Q: What does PBEsol give for ScBiO3 (Cc) (+0.75% uniaxial deformation along [001])?
A: The volume is 14 Å³ per atom.
Experiment gives unstrained ScBiO3 (C2) a volume of 13.73 Å³/atom (diffraction).

Q: What does r2SCAN give for Rh5GaAs (P4/mmm)?
A: The formation energy is -0.3 eV per atom.

Task: estimate the LDA+SOC result for Ba5Ga6 (P-6m2).
Answer: density of states within about 0.4 eV of the Fermi level 0.627 states/eV per atom

Q: What does r2SCAN give for CsMg4SbP2 (P4/mmm)?
A: The volume is 28 Å³ per atom.

Task: estimate the PET-OMat-S (machine-learned potential) result for Fe2ZnSi (P4/mmm) (+4.5% uniaxial deformation along [001]).
Answer: volume 12 Å³ per atom

Task: estimate the r2SCAN result for CsIn3 (I-4m2) (-1.5% uniaxial deformation along [001]).
Answer: calculated smallest direct gap 0.337 eV

Q: What does optPBE-vdW give for SnO2 (I4/m)?
A: The calculated smallest direct gap is 2.165 eV.
In experiments on SnO2 (P42/mnm), the band gap is 3.6 eV (bulk).

Task: estimate the PBEsol+D3(BJ) result for Cs2N3I (P4/mbm).
Answer: electron effective mass 0.73 electron masses

Q: What does HSE06 give for CuIr7 (Fm-3m) (-3% biaxial strain parallel to (001))?
A: The volume is 13 Å³ per atom.

Q: What does r2SCAN give for Sc2Ti3N4 (P-3m1) (+2% biaxial strain parallel to (0001))?
A: The lattice constant a is 3.132 Å, the lattice constant c is 12.33 Å, the density is 4.591 g/cm³, the mean distance to the nearest neighbour is 2.160 Å, the shortest distance from Ti to its first shell of neighbours is 2.119 Å and the longest distance from Ti to its first shell of neighbours is 2.156 Å.

Task: estimate the SevenNet-0 (machine-learned potential) result for Ta6WPd (I4/mmm).
Answer: lowest optical phonon at the zone centre (negative if imaginary) 31.41 cm⁻¹

Q: What does PET-OMAD-S (machine-learned potential) give for CsBi4Te6 (C2/m) (+1% biaxial strain in the (100) plane)?
A: The energy relative to the unstrained cell is 1.179 meV/atom and the mean in-plane stress, positive in tension is 0.517 GPa.

Q: What does PBEsol give for Na2ThAs2 (P-3m1)?
A: The formation energy is -0.8 eV per atom.

Task: estimate the mBEEF result for L21 FeCo2Ga (+1.6% biaxial strain in (001), no Poisson relaxation).
Answer: magnetic moment 1.3 μB per atom
Measurements on unstrained FeCo2Ga (Fm-3m) find a saturation moment per atom of 1.292 μB.

Q: What does r²SCAN+rVV10 give for Al2Hf2O7 (C2/m)?
A: The formation energy is -3.4 eV per atom.

Q: What does SOGGA11-X give for Cd2Hg3ZnS6 (Cm) (under 8 GPa)?
A: The calculated smallest direct gap is 3.336 eV.

Q: What does r2SCAN give for MnRh2Al4 (P4/mmm) (lattice parameters set to MnRh2Cd4 values)?
A: The elastic constant C33 is 61.24 GPa, the elastic constant C44 is 51.87 GPa, the largest spin moment on one atom is 4.055 μB, the Poisson's ratio (Hill average) is 0.174, the longitudinal speed of sound in a polycrystal is 4.399 km/s and the transverse speed of sound in a polycrystal is 2.764 km/s.

Q: What does PBEsol give for Fe5Te4 (I4/m)?
A: The magnetic moment is 1.3 μB per atom.

Task: estimate the PBEsol result for Co3Pt2PdNi2 (Pmmm) (+1.2% uniaxial deformation along [001]).
Answer: reflectance at 589 nm 71.44 %, refractive index at 589 nm 2.571, extinction coefficient at 589 nm 4.822, refractive index at 193 nm 1.207 and extinction coefficient at 193 nm 1.700

Q: What does r2SCAN give for Hf2Pd3Au4 (C2/m) (+1.6% uniaxial strain along [010])?
A: The longest distance from Pd to its first shell of neighbours is 2.973 Å and the mean transverse strain is -0.648 %.

Task: estimate the PBEsol result for MgZnHg4Se6 (Cm).
Answer: formation energy -0.4 eV per atom

Q: What does OFR2 give for BaFeSbO6 (P312) (ferromagnetic)?
A: The magnetic moment is 0.3 μB per atom.

Q: What does HSE06 give for plattnerite (lead(IV) oxide) (+3% biaxial strain parallel to (001))?
A: The calculated smallest direct gap is 0.389 eV and the median energy of the optical transitions is 5.339 eV.

Task: estimate the r2SCAN result for HfRh5 (Cmmm) (under 4 GPa).
Answer: longest distance from Hf to its first shell of neighbours 2.775 Å and change in volume -1.529 %

Q: What does PBEsol+DMFT give for MoIr2Co (Ama2)?
A: The largest lasting moment of a d shell in the paramagnet is 0.357 μB, the largest instantaneous moment of a d shell is 1.766 μB and the mass enhancement of the quasiparticles is 1.368.

Task: estimate the HSE06 result for La2Ni4Sb2CN (C2/m) (+0.75% uniaxial deformation along [010]).
Answer: volume 16 Å³ per atom

Task: estimate the r2SCAN result for TiBi2Sb (Cmc21).
Answer: elastic Debye temperature 216.1 K

Task: estimate the r2SCAN result for ScZrP2 (Imma).
Answer: volume 19 Å³ per atom

Task: estimate the PBEsol result for chalcopyrite CdGeAs2 (I-42d).
Answer: volume 25 Å³ per atom

Task: estimate the PBEsol result for Ge3Si (P21/m) (+2% biaxial strain in the (001) plane, other dimensions held).
Answer: lowest optical phonon at the zone centre (negative if imaginary) 54.82 cm⁻¹

Q: What does PBEsol give for Ta4Os2NiPdSn4 (I-4) (+3% biaxial strain in (001), no Poisson relaxation)?
A: The calculated band gap is 0.4 eV.

Task: estimate the r2SCAN result for Hf2ZrTiN4 (Pmmm).
Answer: lattice constant a 3.165 Å, lattice constant b 4.487 Å, lattice constant c 6.332 Å, density 10.19 g/cm³ and mean distance to the nearest neighbour 2.212 Å